Calculated properties

DFT-HSE06 run on Cu2HgSnSe3S [Cm] finished: computed bandgap = 0.43 eV
DFT-HSE06 run on Zn3Sn2O7 [Cmc21] finished: computed bandgap = 3.02 eV
HSE06+D3 run on CdI2-type magnesium iodide finished: computed bandgap = 4.40 eV
DD-RSH-CAM with spin-orbit coupling run on HfSiO4 [I41/amd] finished: computed bandgap = 8.95 eV [experiment: HfSiO4 (amorphous): band gap = 6.0 eV]
DD-r2SCANH with spin-orbit coupling run on MgTe5Zn4 [No. 82] finished: computed bandgap = 2.57 eV
DD-RSH-CAM with spin-orbit coupling run on zirconium phosphate sulfate (Zr2(PO4)2(SO4)) [No. 7] finished: computed bandgap = 8.91 eV
DFT-HSE06 run on KY2CuS4 [Cmcm] finished: computed bandgap = 2.00 eV
DD-RSH-CAM with spin-orbit coupling run on B2Cu2SSe3 [No. 5] finished: computed bandgap = 2.56 eV
DD-RSH-CAM run on O7TiV2 [No. 205] finished: computed bandgap = 4.90 eV
PBE0 run on rh-indium oxide finished: computed bandgap = 3.47 eV [experiment: optical gap = 3.7 eV (corundum (α))]
DFT-HSE06 run on ullmannite-type BiIrSe finished: computed bandgap = 1.18 eV
TASK run on O10Sn3Ti2 [No. 4] finished: computed bandgap = 2.99 eV
r2SCANh run on m-lanthanum niobate finished: computed bandgap = 5.19 eV [experiment: band gap = 4.35 eV (monoclinic fergusonite, powder, UV-vis diffuse reflectance)]
DD-r2SCANH with spin-orbit coupling run on strontium bismuth niobate (SrBi2Nb2O9) [No. 139] finished: computed bandgap = 3.35 eV [experiment: SrBi2Nb2O9 (Cmc21): band gap = 3.43 eV (powder, UV-visible absorption edge)]
DD-r2SCANH with spin-orbit coupling run on Ag2MgSiTe4 [I-42m] finished: computed bandgap = 1.43 eV
DD-r2SCANH with spin-orbit coupling run on rubidium tetraperoxoniobate (Rb3Nb(O2)4) [No. 121] finished: computed bandgap = 7.02 eV
DFT-r2SCAN run on Sr2NiWO6 [I4/m] finished: computed bandgap = 2.73 eV [experiment: band gap = 3.3 eV (powder, UV-vis diffuse reflectance)]
DFT-HSE06 run on Ca4O9Sb2 [No. 165] finished: computed bandgap = 4.87 eV
DD-RSH-CAM with spin-orbit coupling run on sphalerite-type cadmium telluride finished: computed bandgap = 1.62 eV [experiment: band gap = 1.51 eV (single crystal, 300 K, optical absorption)]
HSE06+D3 run on phosphorus sesquisulfide (P4S3) [No. 62] finished: computed bandgap = 2.81 eV
r2SCANh run on HgMgP4Si2 [No. 82] finished: computed bandgap = 2.27 eV
DFT-HSE06 run on DyNbO6Ra2 [No. 225] (remark: 4f levels left out) finished: computed bandgap = 4.47 eV
DD-RSH-CAM with spin-orbit coupling run on scandium zirconate (Sc4Zr3O12) [No. 2] finished: computed bandgap = 6.95 eV
DFT-r2SCAN run on BaPd [Cmcm] finished: computed bandgap = 0.00 eV
DFT-HSE06 run on Mg2NiNb2O8 [C2/c] finished: computed bandgap = 4.46 eV
GW (G0W0@r2SCAN) run on KO6ScSi2 [No. 15] finished: computed bandgap = 8.51 eV
DFT-r2SCAN run on O'3-sodium nickel oxide [No. 12] finished: computed bandgap = 0.21 eV
DFT-PBEsol run on milotaite (PdSbSe) finished: computed bandgap = 0.00 eV [experiment: PdSbSe (phase not stated): band gap = 0 eV (a metal, no gap)]
DFT-HSE06 run on wollastonite (CaSiO3) [P-1] finished: computed bandgap = 6.66 eV
HSE06+D3 run on Ag2SiTe2Se [Cmc21] finished: computed bandgap = 1.27 eV
DFT-HSE06 run on NiMnO2(OH) [Cmc21] finished: computed bandgap = 3.68 eV
DFT-HSE06 run on monoclinic erbium oxyhydroxide (remark: 4f levels left out) finished: computed bandgap = 5.76 eV